Calculated properties

r2SCAN+rVV10 run on TaS2 in R-3m, Pt substituting for Ta, 1 in 8 finished: unit-cell edge length a = 3.382 Å, c lattice constant = 35.94 Å, avg. dopant–NN distance (6 neighbors) = 2.460 Å, relative variation of the volume per atom = 0.146 %
r²SCAN run on CaLa2Zn3 in P4/mmm finished: unit-cell edge length a = 3.737 Å, c lattice constant = 11.15 Å
r²SCAN run on Be12Nb in I4/mmm finished: unit-cell edge length a = 7.332 Å, c lattice constant = 4.187 Å [observed: a = 7.357, c = 4.247 Å (X-ray diffraction)]
HSE run on aluminum tetraoxycarbide in Cmc2_1, Pb_Al (site 3 of 3), 3.12% Pb finished: unit-cell edge length a = 5.775 Å, b = 8.560 Å, c lattice constant = 9.136 Å, avg. dopant–NN distance (4 neighbors) = 2.248 Å, relative variation of the volume per atom = 1.244 %
HSE run on In2NbPO8 in Amm2 finished: unit-cell edge length a = 6.773 Å, b = 5.717 Å, c lattice constant = 8.368 Å, crystallographic density D_x = 4.935 g/cm3, mean nearest-neighbor separation = 1.743 Å, average distance from P to its 4 nearest neighbors = 1.547 Å
r²SCAN run on Ti3Cu4In in P4/mmm finished: unit-cell edge length a = 4.236 Å, c lattice constant = 6.553 Å
r²SCAN run on Cd6Zn2S2AsSe5 in P3m1, far pair finished: unit-cell edge length a = 8.300 Å, c lattice constant = 14.10 Å, d_min(As–As) = 6.012 Å
r²SCAN run on B7P2As3Sb2 in R3m, Si_B (next to 1 As and 3 P), 1 in 28 finished: unit-cell edge length a = 3.456 Å, c lattice constant = 59.08 Å, avg. dopant–NN distance (4 neighbors) = 2.262 Å, relative variation of the volume per atom = 1.494 %
r²SCAN run on GaAlSb2 in C222, Se substituting for Sb, 1 in 16 (remark: doubtful: the cells may differ in a second way, such as a distortion that only some of them made, so their differences needn't come from the stated change) finished: unit-cell edge length a = 3.249 Å, avg. dopant–NN distance (6 neighbors) = 2.994 Å, relative variation of the volume per atom = 0.329 %
r²SCAN run on MgCdZn2S4 in I-42m finished: unit-cell edge length a = 5.550 Å, c lattice constant = 11.26 Å
r²SCAN run on LaCuGa in P31m, Pd_Cu (next to 3 Ga and 6 La), 1 in 18 finished: unit-cell edge length a = 7.214 Å, c lattice constant = 4.169 Å, avg. dopant–NN distance (9 neighbors) = 2.965 Å, relative variation of the volume per atom = 0.473 %
r²SCAN run on In5AlAs2Sb4 in P1, Te substituting for Sb (site 2 of 4), 1 in 12 finished: unit-cell edge length a = 4.493 Å, b = 9.004 Å, c lattice constant = 10.08 Å, avg. dopant–NN distance (4 neighbors) = 2.904 Å, relative variation of the volume per atom = 0.845 %
GGA-PBEsol run on GdTaO4 in P2/c, Sn substituting for Ta, 1 in 4 finished: unit-cell edge length a = 5.168 Å, b = 5.468 Å, c lattice constant = 5.343 Å, avg. dopant–NN distance (6 neighbors) = 2.097 Å, relative variation of the volume per atom = 0.589 %
r²SCAN run on La2Pd2In in P4/mbm finished: unit-cell edge length a = 7.944 Å, c lattice constant = 3.939 Å
r²SCAN run on HfPt2NiSi4 in Pm, Pd_Pt (9-fold site), 1 in 8 finished: unit-cell edge length a = 5.434 Å, b = 3.711 Å, c lattice constant = 5.912 Å, avg. dopant–NN distance (9 neighbors) = 2.650 Å, relative variation of the volume per atom = -0.144 %
r2SCAN+D3(BJ) run on Bi2Te3-type indium(III) telluride in R-3m, Au_In, 12.5% Au finished: unit-cell edge length a = 4.247 Å, c lattice constant = 28.73 Å, avg. dopant–NN distance (6 neighbors) = 2.858 Å, relative variation of the volume per atom = -3.009 %
HSE run on gamma-tellurium dioxide, H_O (next to 1 Te), 1 in 16 finished: unit-cell edge length a = 4.475 Å, b = 4.928 Å, c lattice constant = 8.935 Å, mean dopant–nearest-neighbour distance = 1.958 Å, relative variation of the volume per atom = 1.140 %
r²SCAN run on perovskite copper selenite in Pnma, Te_Se, 12.5% Te finished: unit-cell edge length a = 6.052 Å, b = 7.256 Å, c lattice constant = 5.392 Å, avg. dopant–NN distance (3 neighbors) = 1.898 Å, relative variation of the volume per atom = 1.043 %
r²SCAN run on TiAg2Al9 in P4/mmm, Au_Ag, 1 in 8 finished: unit-cell edge length a = 3.965 Å, c lattice constant = 12.39 Å, avg. dopant–NN distance (12 neighbors) = 2.897 Å, relative variation of the volume per atom = 0.192 %
r²SCAN run on Cd2Hg8S5Se5 in Cm, Cu substituting for Hg (site 8 of 8), 1 in 16 finished: unit-cell edge length a = 30.53 Å, b = 4.226 Å, c lattice constant = 8.468 Å, avg. dopant–NN distance (4 neighbors) = 2.358 Å, relative variation of the volume per atom = -2.063 %
r²SCAN run on Nb3In in Pm-3n, Au substituting for In, 12.5% Au finished: unit-cell edge length a = 5.295 Å, avg. dopant–NN distance (12 neighbors) = 2.942 Å, relative variation of the volume per atom = -0.821 %
HSE run on davemaoite (calcium metasilicate) in Pm-3m, Pd_Si, 12.5% Pd finished: unit-cell edge length a = 3.607 Å, avg. dopant–NN distance (6 neighbors) = 1.903 Å, relative variation of the volume per atom = 3.416 %
r²SCAN run on orthorhombic SrCuO2 finished: unit-cell edge length a = 3.597 Å, b = 16.12 Å, c lattice constant = 3.931 Å [observed: a = 3.574, b = 16.332, c = 3.911 Å (orthorhombic, zigzag Cu-O chains, powder X-ray diffraction, on the paper's own axes)]
r²SCAN run on RuPtAl4 in R-3m finished: unit-cell edge length a = 4.135 Å, c lattice constant = 20.49 Å